Calculated properties

compound, symmetry, theory, calculated band gap [eV], measured
Li2HfF6, P-31m, DFT-HSE06, 9.9, -
Na5Li(O2)3, P-62m, DD-RSH-CAM, 6.7, -
Co5Ga3, "Cmmm, no. 65", DFT-r2SCAN, 0.0, -
RhPd4Zn5, P4/mmm, DFT-r2SCAN, 0.0, -
NaAg(NO2)2 (sodium silver nitrite), "Cm, no. 8", DFT-r2SCAN, 2.0, -
LiV2S4, Pnnm, DFT-r2SCAN, 0.0, -
KLi2NbO4, "Ama2, no. 40", DFT-HSE06, 6.0, -
BaLaN5Ta2, "P4/mmm, no. 123", DFT-HSE06, 0.0, -
Al2C3N6, "C2/m, no. 12", r²SCAN+D4, 3.1, -
CoPt4SnSe12, C2/m, r²SCAN+rVV10, 0.0, -
AcAl2Ni, "Cmcm, no. 63", DFT-r2SCAN, 0.0, -
F4GdRb, "P4/mmm, no. 123", DFT-HSE06, 8.2, -
MnRbSb, "P4/nmm, no. 129", r²SCAN+rVV10, 1.3, -
orthorhombic barium diiodide, -, DFT-HSE06, 4.2, -
BaC4N4Pt, "Immm, no. 71", DFT-HSE06, 4.6, -
CrN6ReTh2, "Fm-3m, no. 225", DFT-r2SCAN, 0.0, -
Br3IIn4, "Pmm2, no. 25", HSEsol, 1.2, -
O3RbYZn, "R3m, no. 160", DFT-HSE06, 4.0, -
K2PdCl4, P4/mmm, HSEsol, 3.2, "optical gap = 1.83 eV (single crystal, 8 K, optical absorption)"
Heusler Rh2SnZr, "Fm-3m, no. 225", DFT-r2SCAN, 0.0, -
LaMoN3, Pbcm, DFT-HSE06, 2.0, -
Re2Y, "P6_3/mmc, no. 194", DFT-r2SCAN, 0.0, "band gap = 0 eV (C14, a metal, no gap)"
CeCrOsO6, Pna21, r²SCAN+U, 0.5, -
Ba2HfSnO6, Fm-3m, r²SCANh, 5.8, -